Compound	Symmetry	System	Method	Volume [Å³/atom]	experiment
Sr2Al3	Fdd2	-	optB86b-vdW	27.4	-
Zn6In2N	Fm-3m	-	AM05	15.5	-
Ba2Mg2SeS3	Pmm2	+2% uniaxial strain along [001]	r2SCAN+D3(BJ)-ATM	26.2	-
Mo2IrRh	P4/mmm	+1.6% biaxial strain in the (001) plane	HSE06	14.7	-
TiTeSe2S2	P-1	-	rVV10	24.2	-
MgScIrSn	F-43m	-	PBEsol	17.4	-
Au2Ga2Te3Se	C2	-2.4% biaxial strain in the (001) plane	PBEsol	27.5	-
LaTiNi2Ge2	P-3m1	-	r2SCAN	17.3	-
Mg2Zn4Se3S2Te	P1	-	r2SCAN	23.7	-
Pb2SnS3	Immm	-	LDA	24.1	-
GaIn4P2As3	Imm2	-	PBEsol	25.9	-
Ti2NbGe6	C222	-	r2SCAN+SOC	15.9	-
Cu2Si	P4/nmm	-	PET-OMat-S (machine-learned potential)	12.9	-
Hg4STe3	Pmm2	-	Stillinger-Weber (force field)	31.3	-
Pb4Sn2S2TeSe3	C2	-	HSE06	28.9	-
La6AsP2Sb3	C2/m	-	HSE06	31.4	-
SrAuSn2Si	I4mm	-	MS1	24.4	-
antifluorite Li2Te	Fm-3m	-1% biaxial strain in the (001) plane	HSE06	22.4	unstrained Li2Te (Fm-3m): volume = 22.93 Å³/atom (diffraction)
Pd	Fm-3m	+3.6% uniaxial strain along [110]	GFN1-xTB (tight binding)	15.9	unstrained Pd (Fm-3m): volume = 14.75 Å³/atom (diffraction)
In4GeO8	C2/m	-	MACE-MPA-0 (machine-learned potential)	14.1	-
ordered Al0.5Ga0.5N	P4/mmm	3 + 3 superlattice	PBEsol	8.9	-
Ti2WAl	Fm-3m	-	MS2	15.8	-
Sn5S2Se2Te	R3m	-	PET-OMat-S (machine-learned potential)	27.8	-
RuGa2	Fddd	+1.5% biaxial strain in the (001) plane	PBEsol	14.1	-
Be2Zn3SSe4	R3m	-	LDA+U	18.7	-
YPd2B2C	I4/mmm	-	r2SCAN-L	12.8	-
Cu2ZnI4	I-42m	-	SCAN+rVV10	30.3	-
Sn2Ge2SSe2Te	Pmm2	-	r2SCAN	26.4	-
Hf2S	P63/mmc	+1.2% biaxial strain in the (10-10) plane	PBEsol	19.1	-
NaC	Immm	-	PBEsol	17.5	volume = 18.05 Å³/atom (diffraction)
Te	R-3	at 0.5 GPa	r2SCAN	35.6	Te (P3121) at ambient pressure: volume = 34.00 Å³/atom (diffraction)
Mg2Hg4S3Se3	P2/m	-	SevenNet-0 (machine-learned potential)	22.7	-